First-principles data

The (001) surface of orthorhombic NbRh (Pmma) was studied in RPA, on RPBE's structures, where its CO adsorption energy E_ads calculated within the random-phase approximation (RPA) equals -1.00 eV.
Within a hybrid's calculation of manganese's light (HSE06 ΔSCF on r2SCAN+U's structure, scaled to measurement), rhombohedral Mg2CdWO6 (R3) is found to have a Mn²⁺ emission energy of 1.639 eV.
rhombohedral Y3Pd4 (R-3) was studied in r²SCAN, where its shear modulus G equals 26 GPa and its Young's modulus of elasticity equals 72 GPa.
Within r²SCAN, the (101) surface of orthorhombic NaCuSe2 (Pnnm) (remark: may be polar) is found to have a surface formation energy of 0.33 J m-2.
The (001) surface of monoclinic Tl2ZrSeS2 (P21/m) was studied in HSE06, as a correction to r2SCAN+rVV10 (remark: about 0.5 eV more on a face of like energy), where its ionisation potential at the HSE06 level equals 4.27 eV and its HSE06 electron affinity of the most stable surface equals 3.21 eV.
Within r2SCAN+rVV10, tetragonal LiPtIn4 (I4/mcm) is found to have a ρ of 8.81 g/cm^3, a decomposition energy (negative if stable) of 16 meV atom⁻¹, a cohesive energy Ec of 3.46 eV per atom and a DOS at EF of 0.34 per eV per atom.
TiNi15Al4 (P4/mmm) was studied in r²SCAN (remark: the magnetic order is undecided), where its net magnetization equals 0.17 μ_B/atom.
Within r²SCAN, orthorhombic Gd3CoGe2 (Pnma) is found to have a ΔEf of -0.74 eV per atom.